Calculated properties

r²SCAN+rVV10 run on 2H-VTe₂ finished: mean atomic volume = 26.0 Å^3/atom; vs experiment: VTe2 (C2/m): volume 24.47 Å³/atom (diffraction)
r²SCAN+rVV10 run on Na₃SeS₂ (P6̄2m) finished: mean atomic volume = 23.0 Å^3/atom
r²SCANh run on Zn₁₆MoSi₁₅N₃₂ (P1) finished: mean atomic volume = 10.4 Å^3/atom
r2SCAN meta-GGA run on Be3TaN3 (P63/mmc) finished: mean atomic volume = 7.9 Å^3/atom
r2SCAN meta-GGA run on TiIr₅Ga₂ (I4/mmm) finished: mean atomic volume = 14.1 Å^3/atom
r2SCAN meta-GGA run on Mg₆VMn₃Fe₅H₃₀ (P1) finished: mean atomic volume = 7.1 Å^3/atom
r2SCAN meta-GGA run on Ba₅Hf₃C₂O₁₀ (Pmma) finished: mean atomic volume = 17.0 Å^3/atom
r2SCAN meta-GGA run on SrNb₂O₃ (I4/mmm) finished: mean atomic volume = 14.2 Å^3/atom
DFT (PBEsol) run on ScZr₃C₃Br₂ (P2/m) finished: mean atomic volume = 16.7 Å^3/atom
r²SCAN+rVV10 run on Cd2SiO4 (R-3) finished: mean atomic volume = 13.7 Å^3/atom
r2SCAN meta-GGA run on W2Si (P4/mmm) finished: mean atomic volume = 14.7 Å^3/atom
r²SCAN+rVV10 run on Sc₄Ge₃ (I4̄3d) finished: mean atomic volume = 19.9 Å^3/atom
r2SCAN meta-GGA run on Ti4C2Bi2O (P-3m1) finished: mean atomic volume = 15.6 Å^3/atom
r²SCAN+rVV10 run on Hf4ZnPb2 (I4/mmm) finished: mean atomic volume = 23.7 Å^3/atom
r2SCAN meta-GGA run on Tl₂SiF₆ (P6₃mc) finished: mean atomic volume = 15.9 Å^3/atom
r2SCAN meta-GGA run on MoP2 (Pnma) finished: mean atomic volume = 16.9 Å^3/atom